* InCl3 (space group R-3c), no spin: r2SCAN volume 24.8 Å^3/atom
* Zn8(ClO4)(NO3)15 (space group R3): HSE06 calculated electronic band gap 5.29 eV
* Hg3 Li2 S4 (space group C2/m): r2SCAN+rVV10 formation energy per atom -0.60 eV/atom
* Ca2CuFeN2 (space group P42/mcm): HSE06 calculated smallest direct band-gap energy Eg,dir 0.28 eV, crystal density 4.02 g/cm^3
* Be2 Zr1 (space group Fd-3m): PBE formation energy per atom -0.08 eV/atom
* Be1 Ge1 Li2 O4 (space group Pc): r2SCANh calculated smallest direct band-gap energy Eg,dir 6.46 eV, crystal density 3.58 g/cm^3, formation energy ΔEcp relative to the most competing phases -26 meV per atom
* Pb3 Y1 (space group Pm-3m), (111) surface: r2SCAN work function 3.78 eV
* Al3 Cu1 Pt1 (space group P3m1): r2SCAN+rVV10 total magnetic moment per atom 0.00 Bohr magnetons per atom
* CrCl2·2H2O (space group C2/m): r2SCAN+U+rVV10 total magnetic moment per atom 0.00 Bohr magnetons per atom
* Ge1 Mn1 Ru2 (space group Cmcm): r2SCAN largest local moment 3.47 Bohr magnetons, Js 0.00 T, magnitude of the spin polarization at the Fermi level 0.0 %, energetic preference for ferromagnetism over the lowest-lying alternative ordering -17 meV per magnetic atom; vs lab value: Ge1 Mn1 Ru2 (Fm-3m): ordered moment = 3.8 μB (for Mn, neutron diffraction)
* Li4 S4 Sn1 (space group I-4): r2SCAN total magnetic moment per atom 0.00 Bohr magnetons per atom
* Bi4 I2 Os1 (space group I4/m): HSE06 calculated electronic band gap 1.13 eV
* LaSeBr (space group R-3m): r2SCAN ε∞ (r2SCAN) 5.35
* Au1 Br1 (space group P42/ncm): rev-vdW-DF2 volume 27.7 Å^3/atom; vs lab value: volume = 28.02 Å³/atom (diffraction)
* Na2CdGe (space group Cmcm): r2SCAN volume 25.4 Å^3/atom
* Cl3 Tl1 V1 (space group P63/mmc): r2SCAN+U volume 25.3 Å^3/atom
* MnWO3F3 (space group P1): r2SCAN+U elastic shear modulus 40.9 GPa, Young modulus 85.5 GPa
* Be1 Ge1 Pa1 (space group P63/mmc): r2SCAN volume 17.9 Å^3/atom
* Ba1 Cu1 S1 Te2 Y1 (space group Cmcm): HSE06 calculated smallest direct band-gap energy Eg,dir 1.81 eV
* Ca1 F6 Ge1 Sn1 (space group Pmn21): PBE formation energy per atom -2.76 eV/atom
* Be12 Cu5 Y2 (space group R3m): PBE crystal density 4.70 g/cm^3, formation energy ΔEcp relative to the most competing phases 41 meV per atom, crystal binding energy relative to isolated atoms 3.88 eV/atom, Fermi-level density of states 0.39 per eV per atom
* dibasic lead sulfate (Pb3O2(SO4)) (space group P21/m): r2SCAN+rVV10 crystal density 7.77 g/cm^3, formation energy ΔEcp relative to the most competing phases 4 meV per atom, crystal binding energy relative to isolated atoms 4.45 eV/atom; vs lab value: density = 7.7 g/cm³ (α, measured density)
* Al2 Se4 Te1 (space group I4/m): r2SCAN+rVV10 volume 25.9 Å^3/atom
* La1 O1 Sb1 Se2 (space group Pmn21): r2SCAN calculated electronic band gap 0.41 eV; vs lab value: La1 O1 Sb1 Se2 (P4/nmm): band gap = 1.0 eV (powder, diffuse reflectance)